Computed values

compound & symmetry & system & theory & remark & result & expt. \\
\hline
Zr$_{2}$Mn$_{3}$Ga & R$\bar{3}$m, #166 & 5 GPa & PBEsol & - & V/N 14.0 Å³ per atom & - \\
Sc$_{8}$FeCu$_{2}$ & C2/m, #12 & - & PBEsol & - & DOS near E$_{F}$ (about ±0.4 eV) 0.854 states/eV per atom & - \\
Pt6AgAu & P4/mmm & -1.5% biaxial strain in the (001) plane & r2SCAN & - & a 3.927 Å; c-axis lattice parameter 8.092 Å; theoretical density 19.64 g/cm^3; mean nearest-neighbor separation 2.777 Å; shortest Pt–X distance (X in the first shell) 2.777 Å; longest Pt bond length in the first coordination shell 2.829 Å & - \\
PtNi9 & P-6m2 & no spin & PBEsol & - & theoretical band gap E$_{g}$ 0.00 eV & - \\
Hg$_{2}$CdTe$_{3}$ & I4/mmm, #139 & in the unit cell of Hg$_{2}$ZnTe$_{3}$ & HSEsol & - & theoretical band gap E$_{g}$ 0.00 eV & - \\
MoRu$_{3}$Ni$_{2}$ & Amm2, #38 & [100] axis strained uniaxially by +2% & rev-vdW-DF2 & - & V/N 13.2 Å³ per atom & - \\
Hf$_{2}$Nb$_{2}$WC$_{5}$ & R3m, #160 & 3 GPa & r2SCAN & - & theoretical band gap E$_{g}$ 0.00 eV & - \\
chromium titanium aluminum carbide (TiCr$_{2}$AlC$_{2}$) & P6$_{3}$/mmc, #194 & - & r2SCAN+rVV10 & - & DOS near E$_{F}$ (about ±0.4 eV) 0.476 states/eV per atom; spin polarization near E$_{F}$ 38.84 %; maximum site-projected spin moment 1.759 μ_B & - \\
Chevrel-phase Mo$_{3}$S$_{4}$ & - & 9 GPa & r2SCAN & - & V/N 17.5 Å³ per atom & Mo3S4 (R-3) at ambient pressure: volume = 18.99 Å³/atom (diffraction) \\
RhPt$_{2}$Cu$_{4}$Ni & I4/mmm, #139 & ε$_{biax}$ = -0.5% in the (001) plane & HSE06 & - & V/N 12.9 Å³ per atom & - \\
Si4GeSn3 & P3m1 & +0.8% biaxial strain in the (0001) plane & N12 & - & DOS near E$_{F}$ (about ±0.2 eV) 0.028 states/eV per atom; energy difference ΔE with respect to the unstrained lattice 1.403 meV per atom; mean in-plane normal stress in the tension-positive convention 1.214 GPa & - \\
iron digermanide (FeGe$_{2}$) & I4/mcm, #140 & [100] axis strained uniaxially by +3% & r2SCAN & - & net magnetization 0.61 μB per atom & - \\
C$_{2}$N$_{2}$O$_{6}$Se$_{2}$ & C2/c, #15 & - & r2SCAN+D3(BJ) & - & V/N 13.8 Å³ per atom & - \\
BaPdS$_{2}$ & Cmcm, #63 & -3% biaxial (001) strain at constant perpendicular cell length & r2SCAN & - & energy difference ΔE with respect to the unstrained lattice 19.78 meV per atom; mean in-plane normal stress in the tension-positive convention -4.258 GPa & - \\
strontium pyrotantalate (Sr$_{2}$Ta$_{2}$O$_{7}$) & Cmc2$_{1}$, #36 & [010] axis strained uniaxially by -1.5% & PBEsol & doubtful & hole effective mass m$_{h}$* harmonically averaged over directions 2.117 mₑ & - \\
Ca2Ni6Cu3Ag & Imm2 & +0.75% uniaxial strain along [001] & SOGGA & - & V/N 14.0 Å³ per atom & - \\
Y$_{4}$Hf$_{3}$Zr$_{3}$O$_{18}$ & Cm, #8 & - & MACE-MPA-0 (machine-learned potential) & - & V/N 14.5 Å³ per atom & - \\
AgNa$_{2}$AsS$_{4}$ & Pmn2$_{1}$, #31 & - & MACE-MPA-0 (machine-learned potential) & - & Hill-averaged shear modulus G$_{H}$ 5.90 GPa; VRH Young's modulus 16.27 GPa; polycrystalline Poisson's ratio ν (Hill average) 0.378; longitudinal sound speed in the polycrystalline material 3.242 km/s; aggregate shear-wave velocity V$_{S}$ 1.437 km/s; θ$_{D}$ from elastic constants 163.1 K & - \\
Hg2Ga2S3Te & Pm & - & r2SCAN & - & DOS near E$_{F}$ (about ±0.2 eV) 0.123 states/eV per atom & - \\
Pd$_{2}$Ge & P4/nmm, #129 & ε$_{biax}$ = +1.2% in the (001) plane & PET-MAD-S 1.6 (machine-learned potential) & - & V/N 15.7 Å³ per atom & - \\
MgCdHgTe$_{3}$ & C222$_{1}$, #20 & - & PBEsol+D3(BJ) & - & V/N 33.2 Å³ per atom & - \\
Hf$_{2}$Zr$_{2}$Se$_{7}$Te & Pm, #6 & - & r2SCAN+rVV10 & doubtful: the gap is so narrow that the bands may be crossed or inverted & theoretical minimum vertical band gap 0.146 eV & - \\
V$_{2}$Sn$_{3}$S$_{2}$Se$_{8}$ & P3m1, #156 & in the unit cell of Ta$_{2}$Sn$_{3}$S$_{2}$Se$_{8}$ & PBEsol+DMFT & - & theoretical band gap E$_{g}$ 0.00 eV & - \\
Al$_{6}$AsP$_{5}$ & Cm, #8 & - & LAK & - & hole effective mass m$_{h}$* harmonically averaged over directions 0.372 mₑ & - \\